Calculated properties

| compound | space group | case | method | remark | result | measured |
|---|---|---|---|---|---|---|
| ZnWN$_{2}$ | #194 | - | HSE06 | - | computed minimum vertical band gap 2.374 eV; directionally averaged hole effective mass (harmonic mean) 0.564 m₀ | - |
| Cd$_{5}$OS$_{4}$(100) surface | #119 | film thickness 6.1 Å | HISS | doubtful: the cells may differ in a second way, such as a distortion that only some of them made, so their differences needn't come from the stated change | computed minimum vertical band gap 2.436 eV | - |
| vanadium(III) nitride(110) surface | #109 | film thickness 5.6 Å | r²SCAN | doubtful: the gap is so narrow that the bands may be crossed or inverted | computed minimum vertical band gap 0.197 eV | - |
| In$_{2}$Ga$_{2}$SSe$_{3}$ | #6 | two-dimensional (2D) nanosheet, thickness of 2 layers | HSEsol | - | computed minimum vertical band gap 2.041 eV | - |
| ordered In$_{0.6}$Ga$_{0.4}$P(100) surface | #119 | film thickness 8.0 Å | LAK | - | computed minimum vertical band gap 1.936 eV | - |
| InPbClI$_{2}$ | #63 | two-dimensional (2D) nanosheet, thickness of 3 layers | HSE06 | - | computed minimum vertical band gap 2.986 eV | - |
| ordered CdS$_{0.2}$Se$_{0.8}$(100) surface | #82 | film thickness 4.8 Å | HISS | - | computed minimum vertical band gap 2.949 eV | - |
| Cd2ZnS2Te | P3m1 | (11-20) surface, 4.1 Å film | PBEsol | - | computed minimum vertical band gap 2.225 eV | - |
| MgYAlGe$_{2}$(11-20) surface | #156 | film thickness 4.2 Å | HISS | - | computed minimum vertical band gap 1.364 eV | - |
| InGaS2Se | Cmc21 | sheet, 2 layers | HSE06+D3 | - | computed minimum vertical band gap 2.812 eV | - |
| CdZnGe$_{2}$O$_{6}$(001) surface | #15 | film thickness 10.6 Å | HSE06 | - | computed minimum vertical band gap 3.371 eV | - |
| BaMgS$_{2}$ | #62 | - | PBEsol | - | computed minimum vertical band gap 2.191 eV | - |
| Ba$_{2}$SrS$_{3}$ | #164 | - | HSEsol | - | computed minimum vertical band gap 3.317 eV | - |
| Tl$_{3}$SeF | #11 | - | HSE06 | - | computed minimum vertical band gap 1.490 eV | - |
| ordered PbSe$_{0.5}$Te$_{0.5}$(100) surface | #31 | film thickness 6.8 Å | WC | - | computed minimum vertical band gap 0.873 eV | bulk PbSe0.5Te0.5 (alloy, Fm-3m): band gap 0.3 eV (300 K, optical gap) |
| Na$_{4}$TlI$_{5}$ | #71 | - | HISS+SOC | - | computed minimum vertical band gap 3.535 eV | - |